Al3 Co2 Pt1 in P4/mmm | MACE-MPA-0 (machine-learned potential) (remark: doubtful: it relaxed to a cell whose proportions differ from the given one's by over 8%) | c$_{44}$: 108.0 GPa | isotropic Poisson ratio (VRH): 0.336 | aggregate compressional wave velocity V$_{P}$: 5.766 km/s | v$_{t}$ (polycrystal): 2.863 km/s | Debye temperature Θ$_{D}$ from the average sound velocity: 411.6 K
Ga2 Se1 Si1 in I-42d | HSE06 hybrid DFT | c$_{44}$: 47.13 GPa | isotropic Poisson ratio (VRH): 0.245 | aggregate compressional wave velocity V$_{P}$: 5.040 km/s | v$_{t}$ (polycrystal): 2.927 km/s | Debye temperature Θ$_{D}$ from the average sound velocity: 339.2 K
In2 S2 Se1 in R-3m | MACE-MPA-0+D3(BJ) (machine-learned potential) | c$_{44}$: 17.53 GPa | isotropic Poisson ratio (VRH): 0.282
ordered RuGe$_{0.2}$Si$_{0.8}$ in P4/mmm | PET-OMAD-S (machine-learned potential) | c$_{44}$: 87.16 GPa | isotropic Poisson ratio (VRH): 0.309 | aggregate compressional wave velocity V$_{P}$: 6.492 km/s | v$_{t}$ (polycrystal): 3.415 km/s | Debye temperature Θ$_{D}$ from the average sound velocity: 489.4 K
alpha-quartz germanium dioxide | MACE-MPA-0 (machine-learned potential) | c$_{44}$: 31.94 GPa | isotropic Poisson ratio (VRH): 0.239 | aggregate compressional wave velocity V$_{P}$: 4.336 km/s | v$_{t}$ (polycrystal): 2.538 km/s | Debye temperature Θ$_{D}$ from the average sound velocity: 344.7 K; vs experiment: C44 = 38.6 GPa (single crystal, Brillouin scattering), longitudinal speed of sound = 4.1 km/s (α-quartz, polycrystal), transverse speed of sound = 2.55 km/s (α-quartz, polycrystal); GeO2 (amorphous): Poisson's ratio = 0.21, Debye temperature = 309 K (low-temperature limit)
Sr2NiCu3Si2 in P3m1 | MACE-MPA-0 (machine-learned potential) | c$_{44}$: 17.03 GPa | isotropic Poisson ratio (VRH): 0.266 | aggregate compressional wave velocity V$_{P}$: 4.635 km/s | v$_{t}$ (polycrystal): 2.618 km/s | Debye temperature Θ$_{D}$ from the average sound velocity: 320.8 K
C1 Mn6 N2 in P-31m | r2SCAN meta-GGA (remark: doubtful) | c$_{44}$: 111.8 GPa | isotropic Poisson ratio (VRH): 0.255 | aggregate compressional wave velocity V$_{P}$: 6.810 km/s | v$_{t}$ (polycrystal): 3.905 km/s | Debye temperature Θ$_{D}$ from the average sound velocity: 598.0 K
WMo2Cr in P4/mmm | DFT (PBEsol) | c$_{44}$: 99.60 GPa | isotropic Poisson ratio (VRH): 0.315 | aggregate compressional wave velocity V$_{P}$: 6.032 km/s | v$_{t}$ (polycrystal): 3.133 km/s | Debye temperature Θ$_{D}$ from the average sound velocity: 428.5 K